| formula | symmetry | system | method | remark | result | observed |
|---|---|---|---|---|---|---|
| MgZn2Te3 | Cc | - | DFT (r2SCAN) | - | crystallographic density Dx 4.92 g/cm3; signed distance to the hull of all other phases (positive above) 13 meV per atom; cohesion energy 2.63 eV/atom | - |
| AlRuY | Pnma, No. 62 | (2 1 0) surface | r2SCAN+rVV10 | - | WF 3.87 eV | - |
| CuAlSnSe4 | I-4 | - | DFT (r2SCAN) | - | crystallographic density Dx 4.95 g/cm3; signed distance to the hull of all other phases (positive above) 4 meV per atom; cohesion energy 3.59 eV/atom | - |
| LiCoN | Pmma | - | DFT (r2SCAN) | - | net spin moment 0.00 μ_B/atom | - |
| Mg2NiIrO6 | R3 | - | DFT (r2SCAN) | - | shear modulus G 85 GPa; modulus of elasticity 217 GPa | - |
| GaCo8Hf3 | R-3m, No. 166 | - | DFT (r2SCAN) | - | volume per atom 13.3 Å³ per atom | - |
| Be2Ge2AsP3 | C2 | - | r2SCAN+rVV10 | - | volume per atom 17.9 Å³ per atom | - |
| Pr2GaTe | Cmcm | - | DFT (r2SCAN) | - | crystallographic density Dx 6.60 g/cm3; signed distance to the hull of all other phases (positive above) 22 meV per atom; density of states at the Fermi energy 0.53 per eV per atom | - |
| Mn3Co2O8 | Pmn21, No. 31 | - | DFT (r2SCAN) | - | bulk modulus 172 GPa | - |
| TlPt5Si | P4/mmm, No. 123 | - | DFT (r2SCAN) | - | mean formation energy of a set of vacancies 0.42 eV | - |
| NbNiLiO4 | P4322, No. 95 | (1 1 0) surface | DFT (r2SCAN) | - | surface energy 0.70 J/m^2 | - |
| M-fergusonite NbLuO4 | - | - | hybrid DFT (HSE06) | without LO-TO splitting | highest Γ-point phonon frequency 832 1/cm | - |
| TaPb15Te24 | P1, No. 1 | - | r2SCANh | - | maximum local magnetic moment 0.52 μB; μ0M 0.01 T | - |
| Mo3In17AsO36 | P1, No. 1 | - | hybrid DFT (HSE06) | - | computed band gap 2.41 eV | - |
| CoSc2 | I4/mmm, No. 139 | NM calculation | DFT (r2SCAN) | - | ΔHf -0.13 eV/atom | CoSc2 (I4/mcm): formation enthalpy = -80.09 kJ/mol (powder, direct synthesis calorimetry) |
| brownmillerite Sr2In2O5 | Ima2 | - | r2SCANh | - | computed band gap 2.21 eV | - |